Simulation summary

HfTe2 (space group Pa-3) was studied in r2SCAN+rVV10, where its volume equals 29.5 Å³ per atom. simple cubic tin was studied in optB88-vdW, where its volume equals 30.2 Å³ per atom. In the lab, Sn (I41/amd) shows a volume of 27.05 Å³/atom (diffraction). Within TPSS, ordered TaSnS<sub>3</sub>Te<sub>0.5</sub>Se<sub>0.5</sub> (space group P3m1, No. 156) is found to have a density of states within about 0.4 eV of the Fermi level of 0.359 states/eV per atom. FeTeS (space group Pmn2<sub>1</sub>, No. 31) (applied [001]–[100] shear of +6.75%) was studied in PET-OMat-S+D3(BJ) (machine-learned potential), where its lowest optical phonon at the zone centre (negative if imaginary) equals 126.6 cm⁻¹. Within MS2, Nb2Cd3Sb4 (space group P-43m) is found to have a density of states within about 0.2 eV of the Fermi level of 0.765 states/eV per atom. AlB7N8 (space group Pmm2) was studied in optB88-vdW (remark: doubtful), where its hole mass (harmonic mean over directions) equals 1.274 m_e. VCo<sub>2</sub>PtSi<sub>2</sub> (space group P2<sub>1</sub>/m, No. 11) was studied in DFT-PBEsol, where its density of states within about 0.4 eV of the Fermi level equals 0.875 states/eV per atom. Ge<sub>2</sub>Bi<sub>2</sub>Te<sub>5</sub> (space group Cm, No. 8) ((010) plane strained biaxially by +2%) was studied in PET-OMAD-S (machine-learned potential), where its volume equals 32.5 Å³ per atom. Within EAM (force field), AgMo<sub>7</sub> (space group Im-3m, No. 229) is found to have a volume of 15.9 Å³ per atom. Within MACE-MPA-0 (machine-learned potential), Y<sub>2</sub>Pb<sub>2</sub>O<sub>7</sub> (space group Fd-3m, No. 227) is found to have an energy of formation of -1.99 eV per atom. Within DFT (LDA), VWSi<sub>4</sub> (space group F222, No. 22) (in the TiWSi<sub>4</sub> lattice) is found to have a mean distance to the nearest neighbour of 2.497 Å and a mean distance from the V site to its 14 nearest neighbours of 2.779 Å. ordered In<sub>0.5</sub>Ga<sub>0.25</sub>Al<sub>0.25</sub>N (space group Pm, No. 6) was studied in PET-OMAD-S (machine-learned potential), where its energy of formation equals -0.44 eV per atom.